With PBEsol, we obtain for WRuO4 (space group Cmmm, No. 65) (biaxial ε∥ = -2%, (010) plane) a V/N of 10.3 A^3/atom.

With PET-MAD-S 1.6 (machine-learned potential), we obtain for Ti2MoNbRu4 (space group Pmmm, No. 47) (biaxial ε∥ = -1.2%, (100) plane) a V/N of 14.8 A^3/atom.

With optB88-vdW, we obtain for In2AsSb (space group P-4m2, No. 115) an average DOS within approximately ±0.2 eV of the Fermi level of 0.445 states/eV per atom.

Calculations on wurtzite aluminum arsenide (space group P63mc, No. 186) with PBE yield a ρ of 3.594 g cm⁻³, an average nearest-neighbor distance ⟨dNN⟩ of 2.480 Å, a unit-cell parameter a of 4.045 Å, a cell parameter along the c axis of 6.647 Å and an average Al-site bond length (4 nearest neighbors) of 2.482 Å. Experiment gives AlAs (zincblende, F-43m) a density of 3.7 g/cm³ (298 K).

Calculations on InGa2AlSb4 (space group P1, No. 1) (P1-type order, 67% pairs of dissimilar atoms) with rSCAN (remark: doubtful: it includes the strain energy of another functional's geometry) yield an energy relative to the Cm ordering of 0.023 meV per atom.

Calculations on In2Ge2O7 (space group Fd-3m) with PBE0@PBE yield a computed band gap of 3.77 eV. When In2Ge2O7 (C2/m) is measured, the band gap is 4.43 eV.

With r2SCAN, we obtain for Ru2GeSi (space group P4/mmm, No. 123) ((110) plane strained biaxially by +2%, remaining dimensions unchanged) a computed band gap of 0.00 eV. When unstrained RuSi0.5Ge0.5 (alloy, P213) is measured, the band gap is 0.2 eV (electrical transport).

With PBE, we obtain for C54 titanium disilicide (space group Fddd, No. 70) (ε_[001] = +1%, uniaxial) a longest Si–X distance (X = first-shell neighbor) of 2.797 Å and a mean ε_trans of -0.143 %.

With rVV10, we obtain for a sheet of GeSb2STe3 (+1.6% uniaxial strain along a shortest lattice vector) (remark: doubtful) a conduction band minimum below the vacuum level of 4.42 eV.

With PBE, we obtain for a two-dimensional (2D) nanosheet of CaH2O2 (biaxial in-plane strain ε = -3%) a conduction band minimum below the vacuum level of 1.17 eV.

Calculations on α-quartz SiO2 (space group P3221) with LDA yield an E − E(C2221) of -12.12 meV per atom.

With PBE, we obtain for a two-dimensional (2D) nanosheet of BiSb3Te6 a formation energy from the elements of -0.15 eV/atom.

Calculations on cubic scandium oxide (space group Ia-3, No. 206) with LDA (remark: doubtful) yield a directionally averaged hole effective mass (harmonic mean) of 1.644 m_0.

Calculations on GaAl2N2As (space group P3m1, No. 156) with PET-OMat-S (machine-learned potential) yield a G_VRH of 60.97 GPa, a VRH Young's modulus of 155.4 GPa, a C11 of 185.4 GPa, a C12 of 72.79 GPa, a C13 of 65.95 GPa and a C33 of 262.6 GPa.

Calculations on HfCrCN (space group R3m, No. 160) (in the HfWCN lattice) with rev-vdW-DF2 yield an average DOS within approximately ±0.2 eV of the Fermi level of 0.470 states/eV per atom, a Fermi-surface average of vF of 2.861 10⁵ m/s, a DOS spin polarization near EF of 57.22 % and a maximum site-projected spin moment of 2.515 μ_B.

With PBE, we obtain for SrFe2SnO6 (space group P4/mmm, No. 123) (under 1.5 GPa) an average DOS within approximately ±0.2 eV of the Fermi level of 0.288 states/eV per atom, a DOS spin polarization near EF of -0.77 % and a maximum site-projected spin moment of 2.956 μ_B.

Calculations on Pb3Ta3C4Ge2 (space group P3m1) with r2SCAN yield an average DOS within approximately ±0.4 eV of the Fermi level of 0.423 states/eV per atom.

Calculations on MnZnTe2 (space group Cm) with PBEsol yield a unit-cell parameter a of 7.357 Å, a length of lattice vector b of 4.323 Å, a cell parameter along the c axis of 7.544 Å, a ρ of 5.494 g cm⁻³, an average nearest-neighbor distance ⟨dNN⟩ of 2.625 Å and a lattice angle β of the conventional cell of 108.9 degrees.

With GLLB-SC, we obtain for rutile-type calcium bromide (under 1 GPa) an electron band mass of 0.37 m_0.

With PBE, we obtain for a sheet of GeSb2Se2Te2 (remark: doubtful) a conduction band minimum below the vacuum level of 5.36 eV.

With PET-OMat-S (machine-learned potential), we obtain for In3Ga2P5 (space group R3m, No. 160) (ε_[11-20] = -0.75%, uniaxial) an energy difference ΔE with respect to the unstrained lattice of 0.429 meV per atom and a σ (uniaxial, tension positive) of -0.736 GPa.

Calculations on Hf2Fe3Si (space group P63/mmc, No. 194) with PBE yield a V/N of 14.1 A^3/atom.

With HSE06@PBE, we obtain for a two-dimensional (2D) nanosheet of CaZnCl4 an ionization potential (IP) of 9.00 eV.

Calculations on Ga4Sn3Ge (space group I-42m, No. 121) (in the Ga4Sn3Pb lattice) with PBEsol (remark: doubtful) yield an average DOS within approximately ±0.2 eV of the Fermi level of 0.476 states/eV per atom.